Calculated properties

formula; space group; system; experimental value; method; result
orthorhombic OSiSr3; Imma; -; -; r2SCAN+rVV10; density 4.03 g cm⁻³
ZnTiAs2O6; Pm; -; -; r2SCAN; "Zn 3d electron count per atom (filled states) 9.9; band center ε_3d − E_VBM of occupied Zn states -4.37 eV; Ti 3d electron count per atom (filled states) 2.0; band center ε_3d − E_VBM of occupied Ti states -3.45 eV; As 4s electron count per atom (filled states) 1.4; band center ε_4s − E_VBM of occupied As states -6.52 eV"
Ca3Pd4Bi2As2; P-3m1; -; -; r2SCAN; "avg. Bader charge (Ca) 1.40 e; avg. Bader charge (Pd) -0.69 e; avg. Bader charge (Bi) 0.16 e; avg. Bader charge (As) -0.88 e"
monoclinic ordered LiSn0.5Ge0.5Se2; Cm; -; -; r2SCAN+rVV10 shifted to the HSE06 gap; "refractive index at 589 nm at 63° to the c axis 3.00; index of refraction at 24° to the a-axis for a wavelength of 589 nm 3.17; refractive index for 589 nm light polarised parallel to the b-axis 3.75"
rhombohedral Cs2I6O18Zr; R-3; -; -; r2SCAN; "magnitude of C_Q(Zr) 1.47 MHz; highest nuclear quadrupole resonance frequency of zirconium 0.440 MHz; V_zz(I) -57.1 ×10²¹ V/m²; electric field gradient asymmetry η at the iodine nucleus 0.39; magnitude of C_Q(I) 949 MHz; highest nuclear quadrupole resonance frequency of iodine 277 MHz"
monoclinic Cl6Cs3Ru; C2/m; -; -; r2SCAN+rVV10; "Curie point temperature 1.4 K; mean-field critical temperature 1.8 K; Weiss temperature θ_W 1.8 K; spin-wave bandwidth 1.4 meV; spin wave stiffness D 9.0 meV Å²; exchange stiffness constant 0.01 pJ/m"
orthorhombic AgIn2Y2; Amm2; -; -; r2SCAN; "real part of the relative permittivity at 633 nm 0.43; imaginary relative permittivity (2nk) at 633 nm 16"
C8H8CdN6S2; P21/c; -; -; r2SCAN+rVV10; "energy above the hull (EAH) 196 meV atom⁻¹; cohesion energy 4.71 eV per atom; density 2.07 g cm⁻³"
orthorhombic Bi3Nb12Sb; Pmmm; 121Sb Mössbauer resonance; -; r2SCAN; "Sb isomer shift δ (vs. InSb) 3.29 mm/s; Sb quadrupole interaction eQV_zz 0.65 mm/s; V_zz(Sb) -1.49 ×10²¹ V/m²; electric field gradient asymmetry η at the antimony nucleus 0.18"
orthorhombic CuSSmTe; Pbca; -; volume 22.36 Å³/atom (153 K, diffraction); r2SCAN; average volume per atom 22.7 Å³ per atom
Ba8In2Ga; C2/m; -; -; r2SCAN; "single-crystal elastic constant C44 11.6 GPa; single-crystal elastic constant C55 6.7 GPa; single-crystal elastic constant C66 11.8 GPa; single-crystal elastic constant C15 -3.0 GPa; single-crystal elastic constant C25 -0.2 GPa; single-crystal elastic constant C35 -0.3 GPa"
trigonal BHfNbSn; P-3m1; -; -; r2SCAN; "ω_p 3.46 eV; rms electron group velocity at E_F 4.17 ×10⁵ m/s; product of electrical resistivity ρ and carrier mean free path λ 20.9 ×10⁻¹⁶ Ω m²; minimum plasma frequency 3.30 eV; largest intraband plasma frequency 3.54 eV; ρ × λ (best axis) 19.2 ×10⁻¹⁶ Ω m²"